When CsTlTiCl5Br (Imm2) is calculated with DFT-HSE06, the calculated smallest direct gap is 3.176 eV. When ordered Mg0.25Zn0.75S0.25Se0.75 (Cm) is calculated with r²SCAN50+SOC, the calculated smallest direct gap is 5.228 eV. When RbCs2P (Fm-3m) is calculated with DD-r²SCANH, the calculated smallest direct gap is 2.124 eV. When wurtzite BP (P63mc) (-1.2% uniaxial strain along [0001]) is calculated with GW (G0W0@r²SCAN), the calculated smallest direct gap is 3.668 eV. Experiment gives BP (F-43m) a smallest direct gap of 4.25 eV (film, photo- and electroreflectance). When MgAl2Se4 (I-42m) is calculated with DFT-HSE06, the calculated smallest direct gap is 3.167 eV. When YLuPAsO8 (I-4m2) (using the YLuVAsO8 cell parameters) is calculated with TASK, the calculated smallest direct gap is 5.869 eV. When magnesium telluride (MgTe) (P4_2/mnm) is calculated with DFT-PBEsol, the calculated smallest direct gap is 2.363 eV. When MgTe (F-43m) is measured, the band gap is 3.5 eV (quoted in the Experimental column of Table 1). When BaMgZrSe4 (P4/nbm) (under biaxial strain of +2.4% in the (001) plane, other dimensions fixed) is calculated with DFT-HSE06, the calculated smallest direct gap is 3.486 eV, the energy relative to the unstrained cell is 5.852 meV/atom and the mean in-plane stress, positive in tension is 1.131 GPa.